Calculated properties

Calculations on orthorhombic MgB₂C₂ [Pnnm] (at 5 gigapascals) with WC yield a volume of 9 Å^3/atom.

Calculations on epsilon-FeSi [P213] (+2% biaxial strain in the (001) plane) with DFT-r2SCAN yield a volume of 11 Å^3/atom.

Calculations on trigonal AlB₂As₃ [P3m1] with DFT (LDA) yield a volume of 16 Å^3/atom.

Calculations on trigonal NiCu₃Ag₂ [P3̄m1] (uniaxially strained by +1% along [0001]) with DFT-PBEsol yield a volume of 13 Å^3/atom.

Calculations on monoclinic MnCrAlB₂ [C2/m] with DFT-r2SCAN yield a volume of 9 Å^3/atom.

With r2SCAN+SOC, we obtain for monoclinic RbCsAg₃AuSb₂ [Cm] a volume of 38 Å^3/atom.

Calculations on orthorhombic Mg₂SnO₄ [Cmc2₁] with MACE-MPA-0+D3(BJ) (machine-learned potential) yield a volume of 11 Å^3/atom.

Calculations on trigonal AgAlSe₂ [P3m1] (-1.5% biaxial strain parallel to (0001)) with DFT-PBEsol yield a volume of 20 Å^3/atom. As measured, unstrained AgAlSe2 (I-42d) has a volume of 23.83 Å³/atom (diffraction).

With optB88-vdW, we obtain for rhombohedral Pt₃SeS₅ [R3] a volume of 20 Å^3/atom.

Calculations on orthorhombic TiNbGe [Ima2] with optB86b-vdW yield a volume of 17 Å^3/atom.

With DFT-r2SCAN, we obtain for orthorhombic CdMg₂Se₃ [Immm] a volume of 21 Å^3/atom.

Calculations on Ba2TlSbO6 [I4/m] with DFT-HSE06 yield a volume of 15 Å^3/atom.

Calculations on ZrPtGe [F-43m] (-1.5% biaxial strain in the (001) plane) with DFT-r2SCAN yield a volume of 19 Å^3/atom. Measurements on unstrained ZrPtGe (Pnma) find a volume of 16.91 Å³/atom (295 K, diffraction).

With DFT-PBEsol, we obtain for orthorhombic Ti₄Ni₃Cu [Pmmm] a volume of 13 Å^3/atom.

Calculations on rhombohedral SrMgAgZn [R3m] with DFT-HSE06 yield a volume of 27 Å^3/atom.

Calculations on tetragonal Mg₃Cu₂In [P4/mmm] (-1.5% biaxial strain parallel to (001)) with MS0 yield a volume of 17 Å^3/atom.